* Al3Co4Si (space group #146): MS-B86bl density of electronic states g(E) within roughly 0.2 eV on either side of the Fermi level 0.746 states/eV per atom
* ZnHg2Cd3Te6 (space group #156): PBEsol formation energy -0.30 eV atom⁻¹
* chalcopyrite CuBSe2 (space group #122), +1% biaxial strain in the (100) plane: LDA E_onset (α = 10 μm⁻¹) 2.462 eV, R(589 nm) 34.77 %, optical constant n at 589 nm 3.873, extinction coefficient at 589 nm 0.051, optical constant n at 193 nm 2.621, extinction coefficient at 193 nm 2.037
* GaFeRbF6 (space group #149): r²SCAN formation energy -2.79 eV atom⁻¹
* ordered Sr2CaSn0.5Ge0.5Se4 (space group #12): TASK calculated energy gap 2.50 eV
* CClN (space group Pmmn), at 3 GPa: HSE06+D3 cell volume per atom 17.0 Å3/atom; vs measured: CClN (Pmmn) at ambient pressure: volume = 21.63 Å³/atom (diffraction)
* Ni6TiGe (space group #123): PBEsol cell volume per atom 11.1 Å3/atom
* Pb4Pt4PdNi3 (space group #107), +1.5% biaxial strain in the (100) plane: BLYP calculated energy gap 0.00 eV
* SiC (space group P3m1): mBJ m_h* (harmonic average over directions) 0.575 m₀, median optical excitation energy 8.423 eV; vs measured: SiC (phase not stated): hole mass = 1 m_e (mean value)
* Al2Pt2Lu (space group #129), -2% uniaxial strain along [110]: r²SCAN density of electronic states g(E) within roughly 0.2 eV on either side of the Fermi level 0.429 states/eV per atom, energy difference ΔE with respect to the unstrained lattice 3.804 meV/atom, tension-positive uniaxial stress -3.476 GPa
* Ni2PtCo (space group #119): rev-vdW-DF2 density of electronic states g(E) within roughly 0.2 eV on either side of the Fermi level 1.288 states/eV per atom, mean magnitude of the group velocity on the Fermi surface 2.575 10⁵ m/s, electron spin polarization in an energy window around E_F -64.96 %, maximum spin magnetic moment on a single atom 1.754 Bohr magnetons
* rock-salt rubidium fluoride (space group #225): PBEsol (remark: doubtful) m_h* (harmonic average over directions) 2.721 m₀